DFT results

* monoclinic GaSeI in #12, on the lattice of AlSeI: LDA (remark: without LO-TO splitting) highest-frequency Γ mode without LO–TO splitting 281 1/cm
* tetragonal Ni2PdMoGe2 in #99, -1.5% uniaxial strain along [001], other dimensions held: r²SCAN (remark: without LO-TO splitting) highest-frequency Γ mode without LO–TO splitting 292 1/cm
* Ti2W in I4/mmm, -3% biaxial strain in the (001) plane: HISS (remark: without LO-TO splitting) highest-frequency Γ mode without LO–TO splitting 275 1/cm
* tetragonal SnIn in #123: PBEsol+D3(BJ)-ATM (remark: without LO-TO splitting) highest-frequency Γ mode without LO–TO splitting 110 1/cm
* K2HgSnTe4 in I-42m: LDA (remark: without LO-TO splitting) highest-frequency Γ mode without LO–TO splitting 186 1/cm
* tetragonal CCl4 in #121: r2SCAN+D3(BJ) (remark: without LO-TO splitting) highest-frequency Γ mode without LO–TO splitting 711 1/cm
* tetragonal TiSiO4 in #82: SevenNet-l3i5 (machine-learned potential) (remark: without LO-TO splitting) highest-frequency Γ mode without LO–TO splitting 1032 1/cm
* tetragonal ordered YSc0.5In0.5N2 in #123: PBEsol (remark: without LO-TO splitting) highest-frequency Γ mode without LO–TO splitting 490 1/cm
* triclinic ZnAgLiSiSe3Te in #1: MACE-MPA-0 (machine-learned potential) (remark: without LO-TO splitting) highest-frequency Γ mode without LO–TO splitting 369 1/cm
* MgHg2ZnS4 in R3m: PBEsol (remark: without LO-TO splitting) highest-frequency Γ mode without LO–TO splitting 363 1/cm
* P in P2/m, +0.5% uniaxial strain along [010]: rVV10 (remark: without LO-TO splitting) highest-frequency Γ mode without LO–TO splitting 446 1/cm; vs lab value: unstrained P (orthorhombic A17 black phosphorus, Cmce): highest zone-centre phonon 467 cm⁻¹ (Raman)
* rhombohedral LuNaS2 in #166: PBEsol (remark: without LO-TO splitting) highest-frequency Γ mode without LO–TO splitting 283 1/cm
* orthorhombic Ga2AlZn3Y6 in #71: PBEsol (remark: without LO-TO splitting) highest-frequency Γ mode without LO–TO splitting 258 1/cm
* tetragonal MoCs2OBr5 in #107, +1.5% biaxial strain in the (001) plane: PBEsol (remark: without LO-TO splitting) highest-frequency Γ mode without LO–TO splitting 961 1/cm
* GaSc3Se3Te3 in Pm: r2SCAN+rVV10 (remark: without LO-TO splitting) highest-frequency Γ mode without LO–TO splitting 286 1/cm
* tetragonal FeS in #129, -2% uniaxial strain along [100]: rVV10 (remark: without LO-TO splitting) highest-frequency Γ mode without LO–TO splitting 398 1/cm